With r²SCAN, we obtain for Ta2Se (C2/m, #12) an incompressibility of 143 GPa. With r2SCAN+rVV10, we obtain for K2MgGeO4 (Pca21) an incompressibility of 61 GPa. With GGA-PBEsol, we obtain for RhSn (P6/mmm, #191) an incompressibility of 153 GPa. Calculations on SmS2 (C2/m) with r²SCAN yield an incompressibility of 74 GPa. Calculations on MgPtGe (F-43m, #216) with GGA-PBEsol yield an incompressibility of 108 GPa. With r²SCAN, we obtain for SrMn2GaAs3 (R3m, #160) an incompressibility of 53 GPa. Calculations on FePtO2 (R-3m, #166) with r2SCAN+U yield an incompressibility of 200 GPa. Calculations on Rh3Ir2Al5 (R-3m) with r²SCAN yield an incompressibility of 229 GPa. With r2SCAN+rVV10, we obtain for YGe3 (Cmcm, #63) an incompressibility of 83 GPa. With GGA-PBEsol, we obtain for LiY2AlB8 (Amm2) an incompressibility of 174 GPa. Calculations on BaPdSi3 (I4mm, #107) with r²SCAN yield an incompressibility of 81 GPa. With r²SCAN, we obtain for akimotoite (MgSiO3) (R-3) an incompressibility of 212 GPa. Experiment gives it a bulk modulus of 212 GPa (ilmenite, Brillouin scattering).